Computed values

| compound | symmetry | system | theory | remark | result | observed |
|---|---|---|---|---|---|---|
| Cs₃RbNa₂BiAs | P3m1 | - | r2SCAN meta-GGA | - | volume per atom 43.3 Å³/atom | - |
| InYSe2 | Cccm | - | WC | - | DOS within ~0.2 eV of EF 0.338 states/eV per atom | - |
| alpha-Ti₃C₂Si | - | - | PET-MAD-S 1.6 (machine-learned potential) | - | volume per atom 12.1 Å³/atom | volume = 11.96 Å³/atom (diffraction) |
| wolframite-type NiMoO₄ | P2/c | uniaxially strained by +1.6% along [010], zero transverse strain | DFT (PBEsol) | - | highest spin magnetic moment among all atomic sites 1.470 μB; strain energy per atom 1.800 meV atom⁻¹; longitudinal stress in uniaxial tension (+) or compression (−) 3.972 GPa | unstrained NiMoO4 (C2/m): ordered moment = 1.45 μB (for Ni, 1.5 K, neutron powder diffraction) |
| C₆H₁₄N₈NiO₂ | P2₁/c | pressure: 2 GPa | r²SCAN+rVV10 | doubtful | hole effective mass (harmonic mean over directions) 4.042 m_e | - |
| Sn₃Br₄I₂ | P-3m1 | (0001)-plane biaxial strain: -1% | r²SCAN+rVV10 | - | calculated electronic band gap 2.08 eV | - |
| CoRhAl₄ | Cmmm | - | r2SCAN meta-GGA | - | DOS within ~0.2 eV of EF 0.398 states/eV per atom | - |
| TaNb₅W₄Co₂ | I4mm | - | r2SCAN meta-GGA | doubtful: a missing or small moment may come from starting with too little spin, or none | E_form 0.01 eV per atom | - |
| Zn2Hg2SSe3 | P3m1 | on the lattice of Cd2Hg2SSe3 | DFT (PBEsol) | - | bulk modulus B 33 GPa | - |
| PtSeBr | C2/m | - | r2SCAN meta-GGA | doubtful: it includes the strain energy of another functional's geometry | E_form -0.42 eV per atom | - |
| Pb₂ZrTiO₆ | P4mm | - | r2SCAN meta-GGA | - | E_form -2.68 eV per atom | - |
| Sr₂Ni₂As₂N | C2/m | - | r²SCAN-L | - | calculated electronic band gap 0.00 eV | - |
| CaNiSi₂ | R-3m | - | TM | - | DOS within ~0.2 eV of EF 0.292 states/eV per atom; average vF 6.873 10⁵ m/s; energy relative to the Cmcm phase 3.85 meV atom⁻¹ | - |
| NbW₂S₄Se₂ | P-3m1 | - | PBEsol+DMFT | - | calculated electronic band gap 0.00 eV | - |
| FrK₂Au₃Sb₂ | R-3m | - | r2SCAN meta-GGA | - | E_form -0.56 eV per atom | - |
| Mg₂Cu | Fm-3m | - | DFT (PBEsol) | - | DOS within ~0.2 eV of EF 0.456 states/eV per atom; average vF 9.722 10⁵ m/s; G_VRH 13.82 GPa; Hill Young's modulus EH 37.87 GPa; C11 79.52 GPa; C12 33.20 GPa | - |